First-principles data

Crystal; Space group; Functional; Mean atomic volume at room temperature including lattice vibrations from r2SCAN with a Hubbard U correction [Å³ per atom]; experiment
Mn5O8; C2/m, No. 12; r2SCAN+U, at 300 K with vibrations; 10.62; volume 10.42 Å³/atom (diffraction)